Calculated properties

[PET-MAD-S 1.6 (machine-learned potential)] Pb3SnSe2Te2 (R3m): B_0 = 43 GPa
[vdW-DF-cx] HfZrCdC (Amm2), +1.12% shear strain between [100] and [010]: computed electronic band gap = 0.0 eV
[WC] CsAgBr2F (I4/mmm) (remark: doubtful: it includes the strain energy of another functional's geometry): formation energy from the elements = -1.3 eV per atom
[hybrid DFT (HSE06)] calcium cobalt vanadium oxide CaCo3V4O12 (Im-3) (remark: doubtful: the run may have ended in a false, metastable or unconverged electronic or spin state): computed electronic band gap = 0.0 eV
[hybrid DFT (HSE06)] mercury beryllium sulfide Hg3Be2S5 (R3m): mass per unit volume = 6.177 g/cm3, mean NN distance = 2.285 Å, unit-cell edge length a = 3.844 Å, lattice parameter c = 49.17 Å, mean distance d_avg of the 4 nearest atoms from the Be site = 2.241 Å
[HSE06+D3] Ga3AlSe2S2 (P3m1): volume = 24 A^3/atom
[DFT (r2SCAN)] Co-Cu compound CoCu4 (P42/m), lattice parameters set to PdCu4 values: computed electronic band gap = 0.0 eV
[DFT (PBEsol)] Ti-Mo-Ru compound Ti3Mo2Ru5 (P4/mmm): B_0 = 260 GPa
[DFT (r2SCAN)] BaSb (P63/mmc): volume = 43 A^3/atom
[DFT (PBEsol)] aluminum lead tantalum oxide AlPb2TaO6 (Fm-3m): volume = 12 A^3/atom
[PBEsol+DMFT] barium iron palladium phosphide BaFePdP2 (F222): long-time d-shell moment in the paramagnet (maximum over sites) = 1.160 μB, maximum equal-time d-shell moment = 2.039 μB, mass enhancement factor = 2.288
[BEEF-vdW] Pb6STe5 (C2/m) (remark: doubtful: it includes the strain energy of another functional's geometry): formation energy from the elements = -0.4 eV per atom
[DFT (LDA)] chalcopyrite lithium gallium ditelluride: computed smallest direct gap = 1.806 eV [measured: band gap 2.31 eV (chalcopyrite)]
[vdW-DF3-opt1] niobium silicide Nb3Si2 (P4/mbm) (remark: doubtful: the average over energy may be far from the value at the Fermi level itself, and can even change the other way): DOS near E_F (about ±0.2 eV) = 0.697 states/eV per atom
[PET-MAD-S 1.6 (machine-learned potential)] CsNbCl6 (R-3m) (remark: without LO-TO splitting): ω_max(Γ) = 363 cm-1
[DSH] Sc2Si4O11 (P-1): computed electronic band gap = 8.4 eV
[SevenNet-0 (machine-learned potential)] CuV2Si2 (P4/mbm): B_0 = 167 GPa
[GLLB-SC] CsCu2P (I41/amd), at 1 GPa: computed electronic band gap = 2.6 eV
[SCAN] dimorphite (tetraarsenic trisulfide) (Pnma), (001) biaxial strain, ε = +1%: CBM effective mass = 1.10 mₑ
[CAM-B3LYP] Cs2PdSe2 (Immm): computed smallest direct gap = 5.439 eV
[hybrid DFT (HSE06)] Ti-Ru-Ni-Al compound Ti2RuNi2Al5 (P4/mmm): DOS near E_F (about ±0.2 eV) = 0.401 states/eV per atom
[DFT (r2SCAN)] iron molybdenum selenide FeMoSe4 (P2/c): DOS near E_F (about ±0.4 eV) = 0.510 states/eV per atom
[DFT (PBEsol)] sodium iridium sulfide Na4IrS4 (C2/m) (remark: not the ground state; without LO-TO splitting): ω_max(Γ) = 384 cm-1
[DFT (PBEsol)] stannite Cu2ZnSiS4 (I-42m): volume = 18 A^3/atom [measured: Cu2ZnSiS4 (Pmn21): volume 18.26 Å³/atom (296 K, diffraction)]